Computed values

Compound & Symmetry & System & Functional & Result & measured \\
\hline
TaCoAs & Pnma & - & r2SCAN & formation energy per atom -0.38 eV/atom & - \\
Li$_{11}$Nb$_{3}$WO$_{15}$(O$_{2}$) & Cm & (021) facet & r2SCAN & surface energy per unit area 0.60 J m⁻² & - \\
TiAg$_{2}$Al$_{5}$ & Pmma & - & r2SCAN & incompressibility 109 GPa & - \\
Cu$_{2}$HgSiSeS$_{3}$ (110) & Cm & - & r2SCAN & surface energy per unit area 0.42 J m⁻² & - \\
CaFe2O4-type CaGa$_{2}$O$_{4}$ & - & - & r2SCAN & E$_{b}$ (hydrogenic donor) 26.77 meV; a$_{B}$* of a hydrogen-like donor 18.6 Å; effective static dielectric constant seen by a point charge 14.4 & - \\
SrIr2O6 & P-31m & - & HSE06 & theoretical band-gap energy 1.52 eV & - \\
B5AsP4 & I-4 & - & r²SCAN+rVV10 & formation energy per atom -0.42 eV/atom & - \\
MnFeRh$_{2}$ & Fm-3m & neutral Fe-site vacancy (VFe) & r2SCAN & total magnetic moment difference (cell with one vacancy minus perfect cell) -6.28 μ_B & - \\
GeS$_{2}$ & I2$_{1}$3 & - & r²SCAN+rVV10 & incompressibility 13 GPa & GeS2 (amorphous): bulk modulus 13.5 GPa \\
CuGe$_{2}$BP$_{4}$ & I-4 & - & r²SCAN+rVV10 & elastic shear modulus 76 GPa; elastic modulus (E) 185 GPa & - \\
Ir$_{3}$S$_{8}$ (02-21) & R-3 & - & r2SCAN & r2SCAN-calculated energy of nondissociative adsorption of CH$_{4}$ -0.07 eV & - \\
Ca3LaH9 & Cm & - & r2SCAN & magnetic moment 0.00 μB/atom & - \\
Sr$_{2}$Pa$_{2}$O$_{7}$ & Fd-3m & - & r²SCAN+rVV10 & magnetic moment 0.00 μB/atom & - \\
MgPt$_{4}$Sn$_{7}$ & I-42m & - & PBEsol & D$_{calc}$ 10.36 g/cm3; energy relative to competing phases -1 meV atom⁻¹; DOS at the Fermi level 0.32 per eV per atom & - \\
ordered CsGa$_{0.5}$Al$_{0.5}$Te$_{2}$ & C2 & - & HSEsol & theoretical smallest direct gap 2.64 eV; theoretical band gap including spin-orbit coupling 2.36 eV; D$_{calc}$ 4.53 g/cm3; energy relative to competing phases 16 meV atom⁻¹ & - \\
Rb$_{2}$NaGdH$_{6}$ & Fm-3m & - & an estimate of Ce³⁺'s light (r²SCAN+U ΔSCF and a learned potential's force constants) & estimated Stokes shift for trivalent cerium 0.22 eV; estimated spectral width of each of the two luminescence bands of trivalent cerium at 300 K 301 meV & - \\